Crystal & Space group & Case & Functional & Theoretical band gap [eV] & expt. \\
\hline
Be4Si3CN8 & C2 & -3.6% uniaxial strain along [001] & B3LYP & 5.56 & - \\
MgLaNi2Ga2 & P-3m1 & - & HSE06 hybrid DFT & 0.00 & - \\
NiCoGe4 & Cmmm & - & DFT-LDA & 0.00 & - \\
FePbF6 & R-3 & - & r2SCAN meta-GGA & 0.00 & - \\
Mo3Te2SSe3 & Cm & - & HSE06 hybrid DFT & 1.29 & - \\
TaAlSeCl4 & C2 & on the lattice of TaGaSeCl4 & DD-r2SCANH & 1.79 & - \\
Ba4As2HBr & R-3m & - & HSE06 hybrid DFT & 1.92 & - \\
NaLiZnS2 & P3m1 & - & DD-RSH-CAM & 3.84 & NaLiZnS2 (alloy, P-3m1): band gap 3.41 eV (UV-Vis transmission) \\
Ba3Sr3Se2Te4 & C2 & - & HSE06 hybrid DFT & 2.51 & - \\
CuIn2SnBi & P3m1 & - & HISS & 0.00 & - \\
TiZrSnC & P-6m2 & - & HSE06 hybrid DFT & 0.00 & - \\
HfTiSn2C4 & P3m1 & -1% biaxial strain in the (11-20) plane & DD-RSH-CAM+SOC & 1.74 & - \\
CdMg3S2Te2 & Pm & -0.75% biaxial strain in the (001) plane & DFT (PBEsol) & 0.86 & - \\
Ca4AuCu & I422 & - & DFT (PBEsol) & 0.00 & - \\
CuCdAlTe3 & Cm & - & HSE06 hybrid DFT & 1.47 & - \\
PdGeS4 & P2/m & at 2 GPa & r2SCAN+rVV10 & 0.19 & - \\